InScO3 [C2/m] | SevenNet-0+D3(BJ) (machine-learned potential) (remark: without LO-TO splitting) | highest phonon wavenumber at q = 0 (without LO–TO splitting) 638 cm-1
α-Si3N4 [P31c] | PBEsol | cell volume per atom 10.5 Å^3/atom [lab value: volume 10.49 Å³/atom (diffraction)]
ordered SnPtS₂Te₁.₅Se₀.₅, 2D slab, +1.5% uniaxial strain along a shortest lattice vector | PBEsol (remark: doubtful) | vacuum work function 4.73 eV
Sb₂SeTe₂, 2D slab, +0.8% biaxial strain in its plane | PBEsol | mean nearest-neighbour (NN) spacing 2.943 Å | separation of the outermost nuclei along the surface normal 7.168 Å | shortest Te–neighbor distance in the first coordination shell 2.979 Å | longest Te–neighbour distance in the first coordination sphere 3.137 Å
tetragonal Sr₂TiMoO₆ [P4/mmm, tetragonal] | MACE-MPA-0 (machine-learned potential) | lowest zone-center optical phonon frequency (negative if imaginary) -75.18 cm-1
trigonal LaYLu₂O₆ [P3̄m1, trigonal] | LDA | electron effective mass m* 0.43 m_0
monoclinic CrFe₄ [C2/m, monoclinic] | MACE-MPA-0 (machine-learned potential) | lowest zone-center optical phonon frequency (negative if imaginary) 143.8 cm-1
δ-WN | r²SCAN | DOS within ~0.2 eV of E_F 0.494 states/eV per atom | mean carrier speed at the Fermi energy 7.287 10⁵ m/s
Ir2PdNiSi4 [Pm], +4.5% shear strain between [100] and [010] | rev-vdW-DF2 | DOS within ~0.2 eV of E_F 0.270 states/eV per atom
monoclinic RbFeV₂O₇ [P2/c, monoclinic] | PBE+U | length of lattice vector a 8.599 Å | lattice parameter b 4.992 Å | lattice constant c 7.019 Å | β angle of the conventional unit cell 101.0 degrees
cubic FeAs [F4̄3m, cubic] | PBEsol (remark: doubtful) | E_form 0.32 eV per atom [lab value: FeAs (westerveldite, Pnma): formation enthalpy -43.51 kJ/mol (298.15 K)]
W3MoS2Te6 [Pm], at 4 GPa | LDA | DOS within ~0.4 eV of E_F 0.329 states/eV per atom